First-principles data

With r²SCAN, we obtain for polar o-ZrO2 co-doped on the cation sublattice with La (6.25%) and Ta (6.25%) (ε_biax = +2%, (001) film, one Zr28La2Ta2O64 SQS, monodomain, axes: 1 long, 3 along P (P = 0 in fluorite)) (remark: not checked against measurements) an out-of-plane d33,f of a substrate-clamped film of -10.31 pm/V.
With HSE06 on r²SCAN+rVV10 geometries, we obtain for As-doped 2H-WS2 (P63/mmc) with 1.56% of S sites substituted (5.7×10²⁰ cm⁻³) (layered bulk crystal, periodic neutral dopants, pristine r2SCAN+rVV10 cell, no SOC) (remark: this method missed its lab check) a rigid-band c-axis hole optical mass of the dopant-free host at the same carrier concentration of 0.861 m_e and a rigid-band in-plane (⊥ c) optical effective mass of the undoped host at the same hole density of 0.659 m_e.
Calculations on the point defect W_Ti in Ti3SiC2 (space group P63/mmc, No. 194) (most stable of the symmetry-inequivalent sites) with r²SCAN (remark: not checked against measurements) yield a defect formation energy of dissolved W, chemical potentials fixed by bulk W and bulk Ti of 1.27 eV.
Calculations on a stack of WS2, MoS2 and WS2 (bottom to top) in AbA BaB AbA stacking (sites lettered from the bottom, anions in capitals, strained to a common lattice) with LDA (remark: not checked against measurements) yield a cell parameter a of 3.127 Å, a potential step ΔV (upper minus lower vacuum) of 0.0 mV and an out-of-plane dipole moment per unit area P_2D (positive upward) of 0.000 pC/m.
With r²SCAN, we obtain for Ta2N (space group P-31m) a formation energy of -1.03 eV per atom. Experimentally, Ta2N (P-31m) has a formation enthalpy of -270.7 kJ/mol (298.15 K, combustion bomb calorimetry).
Calculations on N adsorbed on clean Ir(111), coverage 1.3 nm⁻² (in-plane supercell area: 0.76 nm2) with r²SCAN+rVV10 yield a ⟨q_Bader⟩ before modification, surface Ir sites taking up 1 added N of -0.07 e, a mean net atomic charge (Bader) after modification, surface Ir with 1 added N neighbors of 0.21 e, a mean Ir–Ir back-bond length before modification, for back bonds that stay intact, surface Ir bonded to 1 of the added N of 2.699 Å and a mean bond distance from surface Ir carrying 1 added N to its back-bonded Ir neighbors, intact bonds, after modification of 2.744 Å.
Calculations on the etch step (*N)2(*NH)SiF + FNO(g) → (*N)2SiF2 + *NH(NO) (FNO breaking the Si-N back bond (to *NH)) on β-phase Si3N4(0001) with mixed surface termination, 6.0 NH2 plus 6.0 NH per nm² (in-plane supercell area: 1.50 nm2) with HSE06-D3(BJ)//r²SCAN+rVV10 with a CCSD(T) cluster correction (remark: not checked against measurements) yield a binding energy of the reactant on the surface before reaction (negative if bound) of -0.19 eV and a product energy with respect to the separated reactants of 0.81 eV.
With ωB97X-D3(BJ), we obtain for the reactant complex of the gas-phase reaction Al(CH3CH(CH3)O)(CH3)2 + HOSiH2OSiH2OH → Al(OSiH2OSiH2OH)(CH3)2 + CH3CH(CH3)OH (singlet; path: proton relay through the neighboring OH; second reactant: a molecular model of a pair of neighbouring silanols; surface modeled: silica) a d(Al–O) for the bond formed by the reaction of 1.98 Å, a Mayer bond index of the Al-O bond that the reaction creates of 0.48, a H···O separation for the shorter bond made in the reaction of 1.69 Å, a MBO of the shorter H–O bond formed by the reaction of 0.09, a H-O distance, longer of the reaction's new bonds of 3.68 Å and a Mayer bond order of the longer H-O bond formed in the reaction of 0.00.